Calculated properties

SbBr4Cl (P-1) was studied in r2SCAN+D4, where its atomic volume equals 31.9 Å^3/atom. Within DFT (r2SCAN), ZnNaP (P4/nmm) is found to have an atomic volume of 18.6 Å^3/atom. ScTlS2 (R3m) was studied in hybrid DFT (HSE06), where its atomic volume equals 23.4 Å^3/atom. Al8Fe9Y2 (R-3m) was studied in DFT (r2SCAN), where its atomic volume equals 14.8 Å^3/atom. Within r2SCAN+U, gallium niobate (Cm) is found to have an atomic volume of 12.7 Å^3/atom. In the lab, GaNbO4 (C2) shows a volume of 12.59 Å³/atom (diffraction). Within DFT (r2SCAN), InNi2Lu6 (Immm) is found to have an atomic volume of 23.3 Å^3/atom. α-silver orthovanadate was studied in DFT (r2SCAN), where its atomic volume equals 14.4 Å^3/atom. When it is measured, the volume is 14.58 Å³/atom (100 K, diffraction). Fe3Co2Cs3O10 (I-42d) was studied in r2SCAN+U, where its atomic volume equals 19.7 Å^3/atom. Within r2SCAN+D4, AlICl2 (C2/m) is found to have an atomic volume of 34.6 Å^3/atom. AlLiRb2F6 (Fm-3m) was studied in hybrid DFT (HSE06), where its atomic volume equals 13.5 Å^3/atom. Within hybrid DFT (HSE06), Ba2LuSbO6 (Fm-3m) is found to have an atomic volume of 14.6 Å^3/atom. ReLaLi2N4 (I-42m) was studied in DFT (PBE), where its atomic volume equals 12.8 Å^3/atom.